First-principles data

1. orthorhombic ordered Hf₀.₇₅Zr₀.₂₅O₂ (Amm2, orthorhombic), +3% uniaxial strain along [001]: DFT-PBEsol atomic volume 11.1 Å^3/atom
2. germanium (Ge), at 2.5 GPa: Tersoff (force field) atomic volume 21.9 Å^3/atom [measured: Ge (Fd-3m) at ambient pressure: volume = 22.63 Å³/atom (diffraction)]
3. wurtzite magnesium monoxide, +0.8% uniaxial strain along [11-20]: DFT (LDA) atomic volume 11.7 Å^3/atom [measured: unstrained MgO (Fm-3m): volume = 9.35 Å³/atom (300 K, diffraction)]
4. rhombohedral SrCd₄S₅ (R-3m, rhombohedral), at 1.5 GPa: DFT-PBEsol atomic volume 20.6 Å^3/atom
5. monoclinic FeO₄ (C2/c, monoclinic): PET-OMAD-S+D3(BJ) (machine-learned potential) atomic volume 12.7 Å^3/atom
6. tetragonal RuIn₃ (P4₂/mnm, tetragonal), +1.5% uniaxial strain along [110]: SevenNet-l3i5 (machine-learned potential) atomic volume 23.3 Å^3/atom
7. orthorhombic ordered Ga₀.₅Al₀.₅N (Pmn2₁, orthorhombic), at 4 GPa: DFT-PBE atomic volume 11.2 Å^3/atom
8. rhombohedral Al₂NP (R3m, rhombohedral): DFT-PBE atomic volume 15.3 Å^3/atom
9. rhombohedral yttrium sesquioxide (Y₂O₃) (R-3c, rhombohedral): DFT-PBEsol atomic volume 14.3 Å^3/atom [measured: Y2O3 (Ia-3): volume = 14.90 Å³/atom (295 K, diffraction)]
10. orthorhombic La₂Co₃ (Cmce, orthorhombic), -1% biaxial strain in the (001) plane: DFT-PBEsol atomic volume 18.1 Å^3/atom [measured: unstrained La2Co3 (Cmce): volume = 19.59 Å³/atom (diffraction)]
11. orthorhombic Mn₂PtNi₅ (Pmmm, orthorhombic): DFT-PBEsol atomic volume 11.4 Å^3/atom
12. monoclinic In₅S₅Cl (P2₁/m, monoclinic), +1.5% biaxial strain in the (001) plane: DFT-PBE atomic volume 25.5 Å^3/atom [measured: unstrained In5S5Cl (P21/m): volume = 23.65 Å³/atom (diffraction)]
13. monoclinic Ti₈CN₃ (P2/m, monoclinic), at 12 GPa: DFT-r2SCAN atomic volume 11.9 Å^3/atom
14. rhombohedral ordered InSb₀.₈₇₅As₀.₁₂₅ (R3, rhombohedral): PET-OMat-S (machine-learned potential) atomic volume 32.2 Å^3/atom
15. monoclinic NbNiGe₂Si₂ (C2, monoclinic): PET-OMAD-S (machine-learned potential) atomic volume 14.5 Å^3/atom
16. monoclinic Cs₂O₆IBr (Cm, monoclinic), -3% biaxial strain in the (001) plane: SevenNet-0 (machine-learned potential) atomic volume 21.2 Å^3/atom